Simulation summary

GGA-PBEsol gives Mn5CdSe (space group P4/mmm) (-0.8% biaxial strain in the (001) plane) a volume of 14 Å³ per atom. LDA predicts that Rb2SrSnIBr5 (space group Pmmm) (at 0.5 GPa) has a volume of 38 Å³ per atom. CHGNet 0.3.0 (machine-learned potential) predicts that YO (space group F4̄3m) (-1% equibiaxial strain in (110)) has a volume of 18 Å³ per atom. GGA-PBEsol predicts that ordered Ga₀.₇₅Al₀.₂₅As (space group P3m1) has a volume of 23 Å³ per atom. PET-OMat-S (machine-learned potential) gives Ni₈CO (space group P4/mmm) (+1% uniaxial strain parallel to [001]) a volume of 11 Å³ per atom. GGA-PBEsol predicts that HfTi2TaSi8 (space group Pm) (at 2 GPa) has a volume of 14 Å³ per atom. PBE+D3(BJ) predicts that MgCdPI (space group P3m1) (+0.5% equibiaxial strain in (0001)) has a volume of 31 Å³ per atom. GGA-PBEsol gives ZrAu₂ (space group I4/mmm) a volume of 18 Å³ per atom. GGA-PBEsol gives GaVO₄ (space group Cmmm) a volume of 10 Å³ per atom. GGA-PBEsol gives CaCeCuO4 (space group Aem2) a volume of 12 Å³ per atom. rigid-ion Morse (force field) predicts that cubic SrTiO₃ (space group Pm3̄m) (+1% uniaxial strain parallel to [110]) has a volume of 12 Å³ per atom. When unstrained SrTiO3 (Pm-3m) is measured, the volume is 11.91 Å³/atom (diffraction). MACE-MPA-0 (machine-learned potential) gives ordered InP₀.₅As₀.₂₅Sb₀.₂₅ (space group P4̄m2) (+0.75% equibiaxial strain in (001)) a volume of 30 Å³ per atom. GGA-PBEsol predicts that ZnSiN2 (space group R3m) (at 5 GPa) has a volume of 10 Å³ per atom. PET-OMat-S (machine-learned potential) gives CaTiO3 (space group R3m) a volume of 12 Å³ per atom. Experimentally, CaTiO3 (Pnma) has a volume of 11.17 Å³/atom (diffraction). PBE+D3(BJ) predicts that LaAlS₃ (space group I4̄m2) has a volume of 26 Å³ per atom. SevenNet-0 (machine-learned potential) gives PbSrHfSnO₆ (space group P4/mmm) a volume of 14 Å³ per atom. GGA-PBEsol gives ordered Ge₀.₅Sn₀.₂₅Si₀.₂₅O₂ (space group Pm) (+0.5% equibiaxial strain in (001)) a volume of 10 Å³ per atom. SevenNet-l3i5 (machine-learned potential) gives FeCoNi (space group Imm2) a volume of 11 Å³ per atom. PET-OMat-S (machine-learned potential) predicts that Nb3Sb (space group Pm-3n) (-0.8% uniaxial strain along [001]) has a volume of 19 Å³ per atom. Experiment gives unstrained Nb3Sb (Pm-3n) a volume of 18.24 Å³/atom (diffraction). GGA-PBE predicts that K₂AgLuCl₆ (space group Fm3̄m) (at p = 1 GPa) has a volume of 29 Å³ per atom. GGA-PBEsol gives TiWCu₆ (space group Pmm2) a volume of 12 Å³ per atom. GGA-PBE gives ScZnAlC₂ (space group P4̄m2) (at p = 1.5 GPa) a volume of 13 Å³ per atom. MACE-MPA-0 (machine-learned potential) gives BaSrHf2O6 (space group Fm-3m) a volume of 15 Å³ per atom. PET-MAD-S 1.6 (machine-learned potential) gives ordered In₀.₅Al₀.₅P (space group P3m1) (ordered P3m1 structure with 33% unlike-atom pairs) a volume of 23 Å³ per atom.